Computed values

Sn3Ge (space group Fm-3m) by SCAN+rVV10 → volume 24.2 Å³ per atom
PtSnTe3S (space group P3m1), -1% uniaxial strain along [11-20] by r2SCAN+D3(BJ) → lowest optical phonon at the zone centre (negative if imaginary) 26.85 cm⁻¹
CsPbCO3F (space group P-6m2), +1.5% biaxial strain in the (0001) plane by HSE06 → lattice constant a 5.524 Å, lattice constant c 4.951 Å, density 5.319 g/cm³, mean distance to the nearest neighbour 1.887 Å, shortest distance from C to its first shell of neighbours 1.284 Å, longest distance from C to its first shell of neighbours 1.284 Å [expt.: unstrained CsPbCO3F (P-6m2): a = 5.389, c = 5.107 Å]
Sr2CoO3 (space group Immm) by CHGNet 0.3.0 (machine-learned potential) → volume 15.1 Å³ per atom
InGa2AlAs4 (space group Amm2), -1% uniaxial strain along [100] by r2SCAN+D4 → calculated smallest direct gap 0.866 eV
CdAl2SeTe3 (space group P1) by rev-vdW-DF2 (remark: doubtful: it includes the strain energy of another functional's geometry) → energy of formation -0.53 eV per atom
MgCN2 (space group I-42d) by r2SCAN → density 1.936 g/cm³, mean distance to the nearest neighbour 1.427 Å, lattice constant a 8.897 Å, lattice constant c 5.576 Å, mean distance from the Mg site to its 4 nearest neighbours 2.059 Å
Zr2PdSi2 (space group Immm) by MACE-MPA-0 (machine-learned potential) → lowest optical phonon at the zone centre (negative if imaginary) 109.7 cm⁻¹